First-principles data

KC (space group Immm) by HSE03 -> theoretical Eg^dir 4.279 eV
GaAlAsSb (space group R3m) by PET-OMat-S (machine-learned potential) (remark: without LO-TO splitting) -> maximum zone-center phonon frequency (no LO-TO splitting) 313 cm-1
α-germanium(II) selenide (space group Pnma), atomically thin sheet, 2L by DFT-LDA -> electron affinity χ 3.85 eV [measured: GeSe (Pnma): electron affinity 4.27 eV (ionisation energy less the band gap)]
Hf₂RuNi (space group Fm3̄m), (110) face, film thickness 6.8 Å by rVV10 -> work function 4.37 eV
CaCd₂P₂ (space group P3̄m1) by PET-OMat-S (machine-learned potential) -> heat of formation -0.58 eV/atom
Zn₂PI (space group P3m1) by PET-OMat-S (machine-learned potential) -> elastic stiffness constant C11 80.74 GPa, elastic stiffness constant C12 29.51 GPa, elastic stiffness constant C13 0.13 GPa, elastic stiffness constant C33 5.54 GPa, elastic stiffness constant C44 -0.13 GPa
ordered Si₀.₁₂₅Ge₀.₈₇₅ (space group P4̄3m) by GFN1-xTB (tight binding) -> K0 69 GPa
Al2InGa2P3As2 (space group Cm) by SevenNet-0 (machine-learned potential) -> atomic volume 22.8 Å3/atom